Simulation summary

Mg₄N₉Ta₃Ti₂ (space group C2/m, no. 12)
functional: DFT-r2SCAN
V/N: 10.1 Å³/atom

In₁₄O₁₅ (space group Cm, no. 8)
functional: DFT-r2SCAN
V/N: 18.0 Å³/atom

AsTe2 (space group P21/c)
functional: r2SCAN+rVV10
V/N: 31.0 Å³/atom

Ga₂In₂SiTe₄ (space group C2, no. 5)
functional: r2SCAN+rVV10
V/N: 31.1 Å³/atom

Fe3Co9Si4 (space group I4/mmm)
functional: DFT-r2SCAN
V/N: 10.8 Å³/atom

Pt₃Rb₄S₅ (space group R3c, no. 161)
functional: DFT-r2SCAN
V/N: 28.1 Å³/atom

Bi₃O₁₁Re₃ (space group Pn3̄, no. 201)
functional: DFT-r2SCAN
V/N: 12.2 Å³/atom

B₂LuMn₃ (space group P6/mmm, no. 191)
functional: DFT-r2SCAN
V/N: 11.9 Å³/atom

CdRh₄Y (space group P6₃mc, no. 186)
functional: DFT-r2SCAN
V/N: 16.8 Å³/atom

Al₃Ga₂O₁₁PbTa (space group P6₃mc, no. 186)
functional: DFT-r2SCAN
V/N: 10.6 Å³/atom

Cu₄MgP₂ (space group P4₂/mnm, no. 136)
functional: DFT-r2SCAN
V/N: 13.5 Å³/atom

C₃Ti₄ (space group Cmmm, no. 65)
functional: DFT-r2SCAN
V/N: 11.6 Å³/atom

F₆GaTl (space group R3̄, no. 148)
functional: DFT-r2SCAN
V/N: 13.3 Å³/atom

AsCaO₅V (space group P2₁, no. 4)
functional: DFT-r2SCAN
V/N: 12.3 Å³/atom

Ba₂NbO₆Sb (space group R3, no. 146)
functional: DFT-r2SCAN
V/N: 16.4 Å³/atom

O₅Sb₂Si (space group Cmc2₁, no. 36)
functional: DFT-r2SCAN
V/N: 13.7 Å³/atom

CdF₆Hf (space group Fm3̄m, no. 225)
functional: DFT-r2SCAN
V/N: 18.8 Å³/atom

CuLaMn₂O₉Sr₃ (space group Cm, no. 8)
functional: r2SCAN+U
V/N: 12.9 Å³/atom

SiTe (space group Pnma, no. 62)
functional: HSE06+D3
V/N: 25.1 Å³/atom

Rh8Zn3Si5 (space group Pm)
functional: DFT-r2SCAN
V/N: 13.9 Å³/atom

FeSSe (space group Pmn2₁, no. 31)
functional: r2SCAN+rVV10
V/N: 14.8 Å³/atom

ordered Hg₀.₅Cd₀.₅As₂ (space group F222, no. 22)
functional: r2SCAN+rVV10
V/N: 25.1 Å³/atom

BaHO₂Ti (space group P4/mbm, no. 127)
functional: DFT-r2SCAN
V/N: 13.0 Å³/atom

MgS₄Sc₂ thiospinel
functional: DFT-r2SCAN
V/N: 21.6 Å³/atom
experiment: volume = 21.43 Å³/atom (diffraction)

YAu8Sc7S16 (space group R-3m)
functional: r2SCANh
V/N: 23.2 Å³/atom

BiSn₂ (space group R3̄m, no. 166)
functional: DFT-r2SCAN
V/N: 36.6 Å³/atom

Ag₂B₈Hf₄Sc (space group P3m1, no. 156)
functional: DFT-r2SCAN
V/N: 11.8 Å³/atom

Hf₅N₅O₂ (space group C2/m, no. 12)
functional: DFT-r2SCAN
V/N: 11.6 Å³/atom

Be₂MgS₃ (space group Cc, no. 9)
functional: DFT-HSE06
V/N: 16.8 Å³/atom

BaGeSb₂ (space group I4̄2d, no. 122)
functional: HSE06+D3
V/N: 32.1 Å³/atom

CdCsRbSe₄Si (space group Pca2₁, no. 29)
functional: DFT-r2SCAN
V/N: 32.4 Å³/atom

cubic perovskite HfO₃Sr
functional: r2SCANh
V/N: 13.9 Å³/atom